Computed values

PBEsol run on Ba2CoGe (space group Cm, No. 8) finished: atomic volume = 33.3 Å^3/atom
PBEsol run on Ga5Al2SbAs6 (space group R3m, No. 160) finished: atomic volume = 23.5 Å^3/atom
PBEsol run on W (space group Pm-3n), -2.4% biaxial strain in the (110) plane finished: atomic volume = 15.5 Å^3/atom [observed: unstrained W (Pm-3n): volume 16.42 Å³/atom (diffraction)]
rVV10 run on VClBr3 (space group Pmn21), at 1 GPa finished: atomic volume = 29.2 Å^3/atom